| compound | symmetry | system | measured | functional | remark | result |
|---|---|---|---|---|---|---|
| monoclinic Ge<sub>3</sub>Se<sub>2</sub>S | C2/m | - | - | HSE06+D3 | - | net spin moment 0.00 μB per atom |
| Mg2Zn3SeS4 | I-4m2 | - | - | DFT-r2SCAN | - | volume per atom 21.4 Å3/atom |
| orthorhombic Ag<sub>2</sub>HgGeSe<sub>4</sub> | Pmn2<sub>1</sub> | - | - | r2SCAN+rVV10 | - | volume per atom 26.0 Å3/atom |
| ZrCoBi | F-43m | - | - | DFT-r2SCAN | - | B<sub>0</sub> 131 GPa |
| tetragonal mercury cadmium selenide (Hg<sub>4</sub>CdSe<sub>5</sub>) | I-4m2 | - | - | r2SCAN+rVV10 | - | elongation of the Wulff shape 1; flatness of the equilibrium crystal habit 1.32; fractional area of the dominant set of symmetry-equivalent faces on the Wulff polyhedron 32 %; weighted surface energy of the Wulff shape 0.323 J/m^2; nanoparticle formation energy (size 5 nm) -0.250 eV per atom; ECS sphericity 0.91 |
| SrMg2O3 | Immm | interstitial Ag | - | the study of a defect (r2SCAN, against HSE06's band edges, with one trapped carrier's self-interaction removed) | - | defect formation energy at mid-gap under the most favorable growth conditions 4.20 eV; interstitial formation energy at mid-gap (elemental reference) 4.20 eV |
| cubic Ca-Rh-Ga compound Ca<sub>3</sub>Rh<sub>4</sub>Ga<sub>4</sub> | I-43m | compare: mixture | - | PBEsol against the same mixture relaxed again | - | PBEsol decomposition energy ΔE<sub>decomp</sub> (compound minus competing-phase mixture) 32 meV/atom |
| tetragonal barium telluride (BaTe<sub>2</sub>) | I4/mcm | - | - | r2SCAN+rVV10 | - | volume per atom 38.8 Å3/atom |
| (010) monoclinic LiGe<sub>3</sub>AsTe<sub>5</sub> surface | Cm | - | - | r2SCAN+rVV10 | - | surface energy γ 0.47 J/m^2 |
| tetragonal Al<sub>16</sub>Si<sub>8</sub>Se<sub>7</sub>S | I-4 | - | - | r2SCANh | - | volume per atom 23.1 Å3/atom |
| hexagonal nickel bismuth telluride (Ni<sub>2</sub>BiTe) | P-6m2 | - | - | r2SCAN+rVV10 | - | computed energy gap 0.00 eV |
| Ag7PbCr8Hf8S32 | Fmm2 | (101) surface | - | DFT-r2SCAN | - | surface energy γ 0.57 J/m^2 |
| orthorhombic titanium vanadium carbide (Ti<sub>2</sub>VC<sub>3</sub>) | Immm | - | - | DFT-r2SCAN | 100% if the elements aren't told apart | fractional area of the dominant set of symmetry-equivalent faces on the Wulff polyhedron 67 % |
| hexagonal manganese ruthenium arsenide (MnRuAs) | P-62m | - | volume = 14.76 Å³/atom (diffraction) | DFT-r2SCAN | - | volume per atom 14.8 Å3/atom |
| (211) B2 ScZn surface | - | - | - | r2SCAN+rVV10 | - | E<sub>vac</sub> − E<sub>F</sub> 3.62 eV |
| orthorhombic rubidium dysprosium zinc telluride (RbDyZnTe<sub>3</sub>) | Cmcm | - | - | DFT-r2SCAN | - | density ρ 5.52 g cm⁻³; formation energy with respect to competing phases -4 meV/atom |